First-principles data

1. cubic SnNbTi2 (Fm-3m): r²SCAN-L average DOS within approximately ±0.4 eV of the Fermi level 0.778 states/eV per atom
2. triclinic VHf2S3Se3 (P1), neutral S-on-Hf antisite (next to 4 S and 2 Se), 36-atom cell, from the pure elements: HSE06+D3(BJ) (remark: doubtful: it includes the strain energy of another functional's geometry) defect formation enthalpy ΔHf 6.23 eV
3. α-quartz germanium dioxide (P3121): HSE06 volume 14.1 Å³/atom; vs measured: volume = 13.53 Å³/atom (diffraction)
4. orthorhombic InSc2N(001) surface (Cmcm), 6.7 Å film: r2SCAN vacuum work function 3.39 eV
5. tetragonal La5NS4(110) surface (I4/mmm), 5.7 Å film: HISS average DOS within approximately ±0.2 eV of the Fermi level 0.317 states/eV per atom
6. triclinic ScSe2 (P-1), isolated sheet, 1 layer: HISS+SOC calculated lowest direct bandgap 3.324 eV, hole effective mass mh* harmonically averaged over directions 1.199 mₑ
7. rhombohedral AuPd2Si4 (R-3m), neutral Pd-on-Si antisite (6-fold site), 28-atom cell: HSEsol average DOS within approximately ±0.4 eV of the Fermi level 0.287 states/eV per atom
8. trigonal Fe6BSi2 (P31m): PBEsol average DOS within approximately ±0.4 eV of the Fermi level 0.711 states/eV per atom, spin polarization ratio near the Fermi energy -39.17 %, maximum local spin moment 2.145 μ_B
9. RuCu2Al3 (P4/mmm), neutral Al vacancy (8-fold site), 24-atom cell: r²SCAN+SOC (remark: doubtful) average DOS within approximately ±0.4 eV of the Fermi level 0.268 states/eV per atom
10. monoclinic Rb2P2MnS6(010) surface (P21/c), 6.1 Å film: PBEsol EA 2.99 eV
11. tetragonal SnPt6Nb (P4/mmm), neutral Pt-on-Nb antisite, 32-atom cell: r2SCAN average DOS within approximately ±0.4 eV of the Fermi level 0.511 states/eV per atom
12. tetragonal SnPd5Y (P4/mmm), Sc incorporated on the Y sublattice, 12.5% Sc: rMS-RPBEl average DOS within approximately ±0.4 eV of the Fermi level 0.235 states/eV per atom
13. monoclinic AlGa7N5P3 (Pm), neutral vacancy on the N sublattice (site 2 of 5), 32-atom cell: PBEsol calculated energy of the lowest unoccupied state relative to the highest occupied state 0.000 eV
14. Rb2TeO2F4 (C2/m): SevenNet-l3i5 (machine-learned potential) lowest zone-center optical phonon frequency (negative if imaginary) 41.85 cm^-1
15. BiSb2GaSe6, sheet: PBEsol valence band maximum below the vacuum level 5.31 eV
16. rhombohedral CuAgBa2 (R3m): r²SCAN+SOC average DOS within approximately ±0.4 eV of the Fermi level 0.748 states/eV per atom
17. monoclinic hafnium triselenide (P21/m): HSE06+D3(BJ) calculated widest gap in the density of states around EF 0.965 eV, calculated energy of the lowest unoccupied state relative to the highest occupied state 0.965 eV; vs measured: band gap = 1.02 eV
18. monoclinic Zn5CdS5Se (Cm), neutral vacancy on the S sublattice (site 1 of 5), 36-atom cell, from the pure elements: PET-OMat-S+D3(BJ) (machine-learned potential) defect formation enthalpy ΔHf 3.03 eV
19. YHSe2, isolated sheet: TASK EA 3.42 eV
20. rhombohedral GaRu3Sc4 (R-3m), neutral vacancy on the Ru sublattice (8-fold site), 32-atom cell: r²SCAN-L average DOS within approximately ±0.4 eV of the Fermi level 0.534 states/eV per atom
21. monoclinic Al2PdLa2 (C2/m): r2SCAN average DOS within approximately ±0.4 eV of the Fermi level 0.725 states/eV per atom
22. orthorhombic Cu2CaO3 (Pmmn), Cl incorporated on the O sublattice (4-fold site), 1 in 24: LDA (remark: doubtful: it includes the strain energy of another functional's geometry) energy of substitution 2.17 eV
23. hexagonal Al3PdIr2Zr3(10-10) surface (P-62m), 12.3 Å film: optB88-vdW vacuum work function 3.69 eV
24. stannite HgCu2GeS4 (I-42m), Bi incorporated on the Cu sublattice, 1 in 8: PBEsol (remark: doubtful) energy of substitution 2.74 eV